First-principles data

Crystal	Symmetry	Functional	Remark	Result	measured
zircon-type BNbO4	-	SevenNet-l3i5 (machine-learned potential)	-	volume 9 Å³/atom	volume = 8.81 Å³/atom (diffraction)
ZrO2	P42/nmc	vdW-DF-cx	doubtful	hole mass (harmonic mean over directions) 1.579 m_e	-